Calculated properties

According to PBEsol, NiB in Cmcm has a lattice constant a of 2.890 Å, a lattice constant b of 7.310 Å, a lattice constant c of 2.971 Å, a density of 7.356 g/cm³ and a mean distance to the nearest neighbour of 1.936 Å. Experiment gives NiB (Cmcm) a = 2.925, b = 7.396, c = 2.966 Å (diffraction, on the paper's own axes) and a density of 7.13 g/cm³ (CrB type).

According to PBE+D3(BJ), trigonal In2SSe2 in P-3m1 has an energy of formation of -0.52 eV per atom.

According to PBE, wurtzite beryllium selenide (biaxially strained by -1.5% in the (0001) plane) has an energy relative to the unstrained cell of 6.776 meV/atom and a mean in-plane stress, positive in tension of -4.054 GPa.

According to PBEsol, Cd2Zn3S3Se2 in R3m has a computed smallest direct gap of 0.741 eV.

At the LDA level, orthorhombic In2Se2HI in Pmm2 shows a density of states within about 0.2 eV of the Fermi level of 0.526 states/eV per atom.

At the PBEsol level, Mg3PCl3 in Pm-3m (remark: without LO-TO splitting) shows a top optical phonon of 337 cm⁻¹.

At the PBEsol level, rhombohedral Zn5S4Se in R3m (ε = +2% along [0001], all other strain components zero) shows an energy relative to the unstrained cell of 3.129 meV/atom and a uniaxial stress, positive in tension of 2.718 GPa.

According to TPSS, rhombohedral MgGeSn2O6 in R3 (remark: doubtful) has a mean electron mass of 0.79 electron masses.

At the LDA+U level, Pb3VMnO8 in R3m (remark: doubtful) shows a mean electron mass of 0.77 electron masses.

According to PBE+D3(BJ), 3R-MoS2 in R3m has a static permittivity of 13.2. In the lab, MoS2 (2H, P63/mmc) shows a static permittivity of 6.28 (single crystal, along c, 298 K, derived from single-oscillator fit, infrared reflectance).

According to PBE+D3(BJ), monoclinic As3SbSe3Te3 in Pm has a volume of 25.8 Å³ per atom.

At the vdW-DF2 level, monoclinic RuCoNi in P21/m (+1.5% biaxial strain in (100), no Poisson relaxation) shows a computed band gap of 0.00 eV.

At the MACE-MPA-0 (machine-learned potential) level, 4H-metallic silver shows a volume of 18.0 Å³ per atom. In experiments on it, the volume is 18.04 Å³/atom (diffraction).

According to MACE-MPA-0 (machine-learned potential), CsCl-type TiRu has a shear modulus (Hill average) of 101.9 GPa, a Young's modulus (Hill average) of 266.7 GPa, an elastic constant C11 of 418.4 GPa, an elastic constant C12 of 138.4 GPa, an elastic constant C44 of 82.26 GPa and a Poisson's ratio (Hill average) of 0.308.

At the GLLB-SC level, tetragonal BST 50/50 in I4mm (biaxially strained by -1.2% in the (001) plane) (remark: doubtful) shows a hole mass (harmonic mean over directions) of 1.706 m_e.

At the MACE-MPA-0 (machine-learned potential) level, cubic SnSi3Ge4 in P-43m (biaxially strained by -2% in the (001) plane) shows a lowest optical phonon at the zone centre (negative if imaginary) of 78.60 cm⁻¹.

According to PBEsol, trigonal Cd2SeTe in P3m1 (remark: doubtful: the gap is so narrow that the bands may be crossed or inverted) has a computed band gap of 0.12 eV.

At the PBEsol level, monoclinic PbCd3S2Se2 in Cm shows a volume of 28.5 Å³ per atom.

According to MACE-MPA-0+D3(BJ) (machine-learned potential), trigonal Tl2Ga2Se3Te in P3m1 has a volume of 27.8 Å³ per atom.

At the MACE-MPA-0 (machine-learned potential) level, SrCaSn2O6 in P4/mmm shows a lowest optical phonon at the zone centre (negative if imaginary) of -198.1 cm⁻¹.

At the MACE-MPA-0 (machine-learned potential) level, rhombohedral Co3PO4F3 in R3 (remark: doubtful: it relaxed to a cell whose proportions differ from the given one's by over 8%; without LO-TO splitting) shows a top optical phonon of 904 cm⁻¹.

According to r2SCAN, hexagonal yttrium monoantimonide in P63/mmc has a transverse speed of sound in a polycrystal of 2.647 km/s and an elastic Debye temperature of 278.7 K.

At the PBEsol level, Ag2HOI in Pnma shows a lowest optical phonon at the zone centre (negative if imaginary) of -34.25 cm⁻¹.

At the WC level, PtNiGeSi in P4mm (+4.5% biaxial strain in the (010) plane) shows a density of states within about 0.2 eV of the Fermi level of 0.312 states/eV per atom.